Calculated properties

Ti3HfO8 (space group C2/m), +0.75% uniaxial strain parallel to [001] by WC (remark: doubtful) -> electron effective mass m* 0.91 m₀
Mg3SeTe2 (space group P3m1) by DFT (PBE) -> electron effective mass m* 0.19 m₀
Ta2O5 (space group I4/mmm) by optB88-vdW -> V/N 19.2 A^3/atom [expt.: Ta2O5 (Pmmm): volume 12.73 Å³/atom (diffraction)]
MnCuO2 (space group P4/mmm), at 3 gigapascals by DFT (PBE) -> theoretical bandgap energy 0.00 eV
SnGe2O6 (space group C2), -2.4% equibiaxial strain in (001) by rigid-ion Morse (force field) -> V/N 17.3 A^3/atom
MoRe2O9 (space group Cmmm) by DFT-LDA (remark: doubtful: it includes the strain energy of another functional's geometry) -> formation enthalpy -2.02 eV per atom
zinc-blende ZnSe, -4.5% equibiaxial strain in (001) by DFT (PBE) -> D_calc 5.302 g/cm^3, avg. NN distance rNN 2.454 Å, distance from selenium to the closest atom in its first coordination shell 2.454 Å, longest Se bond length in the first coordination shell 2.454 Å, out-of-plane strain ε⊥ for the (001) orientation 5.014 % [expt.: unstrained ZnSe (sphalerite, F-43m): density 5.28 g/cm³]
SnSi3 (space group P-4m2) by DFT (PBE) -> B0 70 GPa
SnRuBa2O6 (space group P4/mmm) by MACE-MPA-0 (machine-learned potential) -> G_Hill 74.04 GPa, VRH-averaged elastic modulus E 189.2 GPa, C11 231.4 GPa, C12 99.11 GPa, C13 95.96 GPa, C33 231.5 GPa
GeSi4C5 (space group P3m1), cell parameters taken from SnSi4C5 by optB88-vdW -> theoretical bandgap energy 1.84 eV
Zn5CdS3Se3 (space group Cm), -1.5% equibiaxial strain in (001) by HSE06@PBE -> theoretical Eg^dir 2.514 eV
Cd6S5Se (space group P3m1), +1.6% biaxial strain in the (10-10) plane by optB88-vdW -> strain energy 2.880 meV/atom, average in-plane stress (σxx + σyy)/2 (tensile > 0) 1.097 GPa
AlGaN2 (space group R3m), +1% equibiaxial strain in (0001) by DFT (PBE) -> harmonic average of the effective mass of holes over crystal directions 0.589 m₀, strain energy 2.952 meV/atom, average in-plane stress (σxx + σyy)/2 (tensile > 0) 4.281 GPa
Ta3Ti3C4Si2 (space group P3m1) by DFT (r2SCAN) (remark: doubtful: it includes the strain energy of another functional's geometry) -> formation enthalpy -0.79 eV per atom
hexagonal Ge2Sb2Te5 (space group P-3m1), +1.8% [11-20]/[0001] shear strain by PBE0@PBE (remark: doubtful: the k-points may have missed a band edge, or a crossing of bands) -> theoretical Eg^dir 1.033 eV [expt.: unstrained Ge2Sb2Te5 (hexagonal, P-3m1): optical gap 0.5 eV]
ZrHf2SiO8 (space group P-4m2) by MACE-MPA-0 (machine-learned potential) -> formation enthalpy -3.13 eV per atom